Simulation summary

PBE predicts that In₂Al₂GaSb₅ (C2, #5) has an E_f of -0.16 eV/atom.
LDA gives LiSbSe₂ (Cmme, #67) (remark: doubtful: it includes the strain energy of another functional's geometry) an E_f of -0.67 eV/atom.
WC gives TiWRu₂N₂ (P4mm, #99) (remark: doubtful: it includes the strain energy of another functional's geometry) an E_f of -0.06 eV/atom.
PBE gives TiNbCSi (R3m) an E_f of -0.61 eV/atom.
PET-OMat-S (machine-learned potential) gives MnFe₆Pt₂Pd (P4mm, #99) an E_f of -0.06 eV/atom.
r2SCAN gives VW (R3̄m, #166) (remark: doubtful: it includes the strain energy of another functional's geometry) an E_f of -0.07 eV/atom.
rVV10 predicts that GeBi₂Sb₂Se₇ (P3m1, #156) has an E_f of -0.31 eV/atom.
SevenNet-l3i5 (machine-learned potential) predicts that Ru₂IrNiSi₈ (R3m, #160) has an E_f of -0.42 eV/atom.
PBE gives Nb3IrSi4 (Pm) (remark: doubtful: it includes the strain energy of another functional's geometry) an E_f of -0.45 eV/atom.
revPBE predicts that a 2D sheet of BiSb₃Se₆ (remark: doubtful: it includes the strain energy of another functional's geometry) has an E_f of -0.24 eV/atom.
PBEsol predicts that calcite-type gallium borate has an E_f of -2.20 eV/atom.
PBE predicts that LuScAl2O6 (R32) has an E_f of -3.24 eV/atom.
r2SCAN gives cobalt monosilicide (Fm3̄m, #225) (remark: doubtful: it includes the strain energy of another functional's geometry) an E_f of 0.32 eV/atom. In the lab, CoSi (P213) shows a formation enthalpy of -100.4 kJ/mol (298 K).
WC predicts that NbP (P63/mmc) has an E_f of -0.59 eV/atom.
PBE predicts that Ge₆SSe₂Te₃ (C2, #5) has an E_f of -0.14 eV/atom.
PBE+D4 gives KHgBr₃ (R3̄c, #167) an E_f of -1.19 eV/atom. As measured, KHgBr3 (phase not stated) has a formation enthalpy of -550.2 kJ/mol.
RPBE predicts that Li₂AuCuCd₄ (R3m, #160) (remark: doubtful: it includes the strain energy of another functional's geometry) has an E_f of -0.17 eV/atom.
PBE predicts that RuNiSi4 (R-3m) has an E_f of -0.31 eV/atom.
PBE gives ZrCuSn₂ (P4/nmm, #129) an E_f of -0.33 eV/atom.
r2SCAN predicts that GaAl₂P₃ (Cm, #8) (remark: doubtful: it includes the strain energy of another functional's geometry) has an E_f of -0.66 eV/atom.
LDA gives tritellurium dichloride (P2₁/c, #14) (remark: doubtful: it includes the strain energy of another functional's geometry) an E_f of -0.39 eV/atom. As measured, it has a formation enthalpy of -154.14 kJ/mol, or -0.31951 eV/atom (298.15 K, e.m.f.).
PBE predicts that NiZnInP (P3m1) has an E_f of -0.12 eV/atom.
r2SCAN predicts that titanium nitride has an E_f of -1.96 eV/atom. Measurements on it find a formation enthalpy of -338.1 kJ/mol (298 K).
PBEsol gives cubic perovskite CaCoO₃ an E_f of -1.80 eV/atom.